{"formula": "MgLi2PbS4", "sg": "I-42m", "xc": "HSE06 hybrid DFT", "electron band mass [m_e]": 0.37}
{"formula": "beta-Li3TaO4", "case": "at a pressure of 5 GPa", "xc": "HSE06 hybrid DFT", "calculated smallest valence-to-conduction band gap at the same k-point [eV]": 6.182, "experiment": "Li3TaO4 (C2/c) at ambient pressure: smallest direct gap = 4.85 eV (diffuse reflectance)"}
{"formula": "ordered In0.5Al0.5P0.5Sb0.5", "sg": "P3m1", "xc": "RPA@r2SCAN", "ΔEf [eV per atom]": -0.3}
{"formula": "ordered Ga0.875Al0.125As0.25Sb0.75", "sg": "Pm", "xc": "DFT (PBEsol)", "ΔEf [eV per atom]": -0.1}